## YAgSe₂(100) surface in No. 113, slab thickness = 9.9 Å
r2SCAN results
theoretical band gap: 1.82 eV

## Zr₅Pt₃ in No. 193
r2SCAN results
density of states within about 0.4 eV of the Fermi level: 0.941 states/eV per atom

## InGaN₂ in No. 115
HSE06 results
theoretical widest gap near the Fermi level: 1.380 eV
theoretical gap between filled and empty levels: 1.380 eV
measured: In0.5Ga0.5N (alloy, wurtzite, P63mc): band gap = 1.75 eV (film, 295 K, optical absorption)

## MoO₂, slab model of the (111) surface, ~8 Å thick
HSE06 results
electron affinity: 3.59 eV

## ZrSiS4 in P2/m
PET-OMat-S+D3(BJ) (machine-learned potential) results
shear modulus (Hill average): 26.29 GPa
Young's modulus (Hill average): 65.21 GPa
energy of mixing from SiS2 and ZrS2 in the P-3m1 structure: 126.4 meV/atom
Poisson's ratio (Hill average): 0.240

## L12 Pt₃Ag in No. 221, vanadium dopant on an Ag site, substituted fraction x = 1/8
HISS results
density of states within about 0.4 eV of the Fermi level: 0.644 states/eV per atom

## PbMn₂Br₆, I dopant on a Br site (next to 3 Mn) in a sheet, substituted fraction x = 1/18
r2SCAN results
electron affinity: 3.69 eV

## Hf₂Se₃(010) surface in No. 11, slab thickness = 5.5 Å
PBEsol results
density of states within about 0.2 eV of the Fermi level: 0.536 states/eV per atom

## HfTiAsP in No. 186, Te dopant on a P site, substituted fraction x = 1/8
r2SCAN-L results
density of states within about 0.4 eV of the Fermi level: 0.409 states/eV per atom

## Sc₆S₅ in No. 12
r2SCAN+D3(BJ) results
density of states within about 0.4 eV of the Fermi level: 0.492 states/eV per atom

## Li₄SiGeS₆ in No. 8
HSE06 results
onset of strong absorption (10 per μm): 4.462 eV
reflectance at 589 nm: 15.03 %
refractive index at 589 nm: 2.267
extinction coefficient at 589 nm: 0.000
refractive index at 193 nm: 2.731
extinction coefficient at 193 nm: 1.419

## Ti₃AuAl₂(010) surface in No. 65, slab thickness = 5.9 Å
SevenNet-l3i5 (machine-learned potential) results
surface energy: 1.45 J/m²

## AgBiF₄ in No. 109
HSE06 results
remark: doubtful: it includes the strain energy of another functional's geometry
formation energy: -1.97 eV per atom

## ScGe₂(001) surface in No. 63, slab thickness = 5.7 Å
HSE06 results
work function: 3.87 eV

## Rb2NaCrF6 in Fm-3m
PBEsol results
theoretical band gap: 2.23 eV

## Sr₂Pd₅Au₅ in No. 47, Ba dopant on a Sr site (next to 6 Au and 12 Pd), substituted fraction x = 1/4
PBEsol results
density of states within about 0.4 eV of the Fermi level: 0.479 states/eV per atom